Calculated properties

crystal, symmetry, case, method, remark, result, experimental value
InGa3O6, Cm, +0.5% biaxial strain in the (010) plane, PBEsol, -, E_strained − E_unstrained 0.244 meV/atom; average in-plane stress (tensile positive) 1.031 GPa, -
Ga2S2Te, I4/mmm, -, PET-MAD-S 1.6 (machine-learned potential), without LO-TO splitting, highest phonon wavenumber at q = 0 (without LO–TO splitting) 248 cm⁻¹, -
TiSnS4, P3m1, -, PET-MAD-S 1.6+D3(BJ) (machine-learned potential), -, volume per atom 21.3 Å3/atom, -
nickel tungstate, P2/c, "(100) biaxial strain, ε = -1%", PBEsol, -, unit-cell parameter a 4.584 Å; b lattice parameter 5.569 Å; unit-cell edge length c 4.858 Å; D_calc 8.209 g/cm3; mean nearest-neighbour distance 1.882 Å; shortest O nearest-neighbour distance 1.821 Å, "NiWO4 (monoclinic wolframite, P2/c): a = 4.599, c = 4.907 Å (diffraction, on the paper's own axes)"
Mn2CaSe4, Fd-3m, -, r2SCAN, -, density of states within about 0.4 eV of the Fermi energy 0.465 states/eV per atom; DOS spin polarization near EF 99.82 %; maximum spin magnetic moment on a single atom 4.028 μ_B, -
ZrHf2SiO8, I-42m, -, MACE-MPA-0 (machine-learned potential), -, volume per atom 10.9 Å3/atom, -
tetragonal zircon BiVO4, I41/amd, +2.4% uniaxial strain along [110], PBE, doubtful, static relative permittivity 53.3, "unstrained BiVO4 (monoclinic scheelite): static permittivity 68 (ceramic, at microwave frequency)"
LaAsO3, P21/m, -, MACE-MPA-0 (machine-learned potential), without LO-TO splitting, highest phonon wavenumber at q = 0 (without LO–TO splitting) 698 cm⁻¹, -